Simulation summary

DFT-LDA predicts that RaBi2O6 (P-31m) (remark: doubtful: it includes the strain energy of another functional's geometry) has a ΔEf of -1.66 eV/atom.

r²SCAN predicts that CuBa₂Si (R3m) (using the Ba₂PtSi cell parameters) has a nearest-neighbor distance averaged over all atoms of 2.918 Å and an average of the 3 shortest interatomic distances from the Cu site of 2.519 Å.

HISS predicts that chalcopyrite CuAlS2 (I-42d) has a calculated energy band gap of 3.63 eV. As measured, CuAlS2 (I-42d) has a band gap of 3.5 eV (optical absorption and thermoreflectance).

GGA-PBEsol gives K3HCl2 (P-3m1) (+1.5% uniaxial strain along [11-20], other dimensions held) (remark: without LO-TO splitting) a highest Γ-point phonon frequency of 602 cm⁻¹.

DFT-LDA gives SnY₆GeC₂ (Fm3̄m) a lowest zone-center optical phonon frequency (negative if imaginary) of 51.24 cm⁻¹.

optB88-vdW predicts that Al₂InScN₄ (P2/m) has a calculated energy band gap of 1.87 eV.

r²SCAN predicts that RhLiF₆ (R3̄) has an average DOS within approximately ±0.2 eV of the Fermi level of 0.641 states/eV per atom, a spin polarization near the Fermi level of -100 % and a maximum site-projected spin moment of 1.079 Bohr magnetons.

rVV10 predicts that ZnVSe₂ (P4̄m2) (using the VMnSe₂ cell parameters) has a nearest-neighbor distance averaged over all atoms of 2.529 Å and an average of the 8 shortest interatomic distances from the Zn site of 2.549 Å.

r²SCAN gives rocksaline MoMgN₂ (at p = 6 GPa) a bulk modulus B of 292 GPa.

PET-MAD-S 1.6 (machine-learned potential) gives FrCsPb2F6 (Fm-3m) (-2.4% biaxial strain in the (111) plane, other dimensions held) a strain energy per atom of 8.517 meV per atom and a direction-averaged in-plane stress σip (positive for tension) of -2.619 GPa.

r²SCAN predicts that AlGa₄P₂Sb₃ (Cm) has a harmonic mean of the directional hole effective masses of 0.146 m_e.

GGA-PBEsol gives V₅Ge (Cmmm) a mean atomic volume of 13.0 A^3/atom.